Simulation summary

r²SCAN+rVV10 predicts that RbS in Immm, No. 71 has a formation energy of -1.1 eV atom⁻¹.

PBE gives Li4Y3Mg2Si5 in Immm a formation energy of -0.4 eV atom⁻¹.

PBE gives Li3Ge in P63/mmc, No. 194 a formation energy of -0.3 eV atom⁻¹.

r²SCAN gives LiBa3CoVO8 in P3m1, No. 156 a formation energy of -2.6 eV atom⁻¹.

r²SCAN predicts that Ca7Hg3N2 in Cmmm, No. 65 has a formation energy of -0.7 eV atom⁻¹.

PBE predicts that La3Zn11 in Immm, No. 71 has a formation energy of -0.3 eV atom⁻¹.

r²SCAN predicts that MgMn3As2 in P-62m, No. 189 has a formation energy of -0.4 eV atom⁻¹.

HSE06 gives titanium nitride fluoride in P4/nmm, No. 129 a formation energy of -2.4 eV atom⁻¹.

r²SCAN gives LuMn4Ge2 in P42/mnm, No. 136 a formation energy of -0.4 eV atom⁻¹.

r²SCAN+rVV10 gives perovskite cesium calcium fluoride a formation energy of -3.8 eV atom⁻¹.

r²SCAN gives BiCuS2 in Cmc21, No. 36 a formation energy of -0.3 eV atom⁻¹. Experimentally, BiCuS2 (Pnma) has a formation enthalpy of -138.2 kJ/mol (298 K, EMF).

r²SCAN predicts that Na5Au3 in I4/mcm has a formation energy of -0.3 eV atom⁻¹.

HSE06 predicts that zinc-blende scandium phosphide has a formation energy of -1.1 eV atom⁻¹. Experiment gives ScP (Fm-3m) a formation enthalpy of -343 kJ/mol (298 K, Knudsen effusion at 1767-2209 K).

HSEsol gives KLiCd3S4 in P3m1, No. 156 a formation energy of -1.0 eV atom⁻¹.

r²SCAN gives ordered Hf0.5Ti0.5O2 in Pnc2, No. 30 a formation energy of -3.5 eV atom⁻¹. Measurements on HfTiO4 (orthorhombic alpha-PbO2 type, disordered, Pbcn) find a formation enthalpy of -2034 kJ/mol (powder, 298 K, oxide-melt solution calorimetry with tabulated oxide enthalpies).

optB86b-vdW predicts that LiReO4 in I-4 has a formation energy of -1.9 eV atom⁻¹. Experimentally, LiReO4 (phase not stated) has a formation enthalpy of -1060.4 kJ/mol, or -1.8317 eV/atom (298.15 K).

r²SCAN gives CaGeSi3 in R3m, No. 160 a formation energy of -0.3 eV atom⁻¹.

r²SCAN predicts that Au5In in P6322, No. 182 has a formation energy of -0.1 eV atom⁻¹.

HSEsol gives cesium hexabromotantalate(V) in C2/c, No. 15 a formation energy of -1.3 eV atom⁻¹.

r²SCAN+U+rVV10 gives MnNbI6 in C2, No. 5 a formation energy of -0.6 eV atom⁻¹.

r²SCAN+D4 gives (C2H5N2S2)(SCN) in P1 a formation energy of 0.1 eV atom⁻¹.

r²SCAN predicts that Lu3IrO6 in R-3, No. 148 has a formation energy of -3.0 eV atom⁻¹.

r²SCAN gives KAgPd2F6 in Pmn21, No. 31 a formation energy of -1.7 eV atom⁻¹.

r²SCAN+U+rVV10 predicts that NiSn(OH)6 in R3, No. 146 has a formation energy of -1.3 eV atom⁻¹.

PBE predicts that CaBiO2I in Cmcm, No. 63 has a formation energy of -1.8 eV atom⁻¹.

r²SCAN predicts that ZrTiBi in I4/mmm has a formation energy of -0.4 eV atom⁻¹.

HSEsol gives RbCdP in I41md, No. 109 a formation energy of -0.2 eV atom⁻¹.

r²SCAN predicts that TiP2O7 in Pa-3 has a formation energy of -2.7 eV atom⁻¹.

r²SCAN gives CsK2Au5 in P63/mmc, No. 194 a formation energy of -0.3 eV atom⁻¹.

PBE predicts that VMoCo2B6 in Amm2, No. 38 has a formation energy of -0.5 eV atom⁻¹.

r²SCAN+rVV10 predicts that chromium(III) iodide in C2/m, No. 12 has a formation energy of -0.6 eV atom⁻¹. Experiment gives CrI3 (phase not stated) a formation enthalpy of -205 kJ/mol (298 K).

r²SCAN predicts that Ca4Nb2O9 in P3, No. 143 has a formation energy of -3.2 eV atom⁻¹.